[WC] rocksalt yttrium monoselenide, (001) facet, 11.4 Å slab (remark: doubtful: it includes the strain energy of another functional's geometry): surface energy = 0.57 J/m²
[r2SCAN] Ti₂InN (R3m), point defect C_N, substituted fraction x = 1/7: ΔE_sub = 1.42 eV
[r2SCAN] Ti₃Rh₄Au (R3̄m), (101̄0) facet, 3.8 Å slab: average DOS within approximately ±0.2 eV of the Fermi level = 0.727 states/eV per atom
[r2SCAN] La2RhSi3 (P6/mmm), Ga substituting for Si, 1 in 12: a-axis length = 8.334 angstrom, c-axis length = 4.353 angstrom, mean dopant–neighbour distance over the 3 closest atoms = 2.448 angstrom, relative variation of the volume per atom = 0.576 %
[r2SCAN] Ti₃CoAl₈ (P2/m), point defect Co_Ti× (next to 10 Al and 2 Co), calculated in a cell of 24 atoms: average outward displacement of the defect's nearest neighbors = -0.055 angstrom, maximum displacement of a host atom from its unrelaxed position = 0.205 angstrom
[HSE06@PBE] rock-salt NaBr (Fm-3m): computed band gap E_g = 5.32 eV; vs observed: optical gap 6.7 eV (lowest absorption peak)
[r2SCAN] Rb₅Cl₄I (C2/m): V/N = 38.8 Å^3/atom
[r2SCAN] SrCaGe (F4̄3m): a-axis length = 7.424 angstrom, D_calc = 3.252 g/cm³, avg. NN distance r_NN = 3.214 angstrom, smallest interatomic separation = 3.214 angstrom
[r2SCAN+rVV10] La2Ti2O7 (C2/m), (110) surface, 11.6 Å film: ionization energy = 6.31 eV
[r2SCAN+rVV10] MnGe₂ (I4/mcm): average DOS within approximately ±0.4 eV of the Fermi level = 0.447 states/eV per atom, spin polarization near the Fermi level = -15.68 %, maximum local spin moment = 2.505 Bohr magnetons
[r2SCAN+D3(BJ)] Zr₂TaNbTe₈ (P3̄m1), point defect V_Te× (site 3 of 4), calculated in a cell of 36 atoms (remark: doubtful: the cells may differ in a second way, such as a distortion that only some of them made, so their differences needn't come from the stated change): maximum displacement of a host atom from its unrelaxed position = 0.405 angstrom
[HSEsol] ScIn2N3 (Immm), (010) surface, 9.3 Å film: computed band gap E_g = 1.58 eV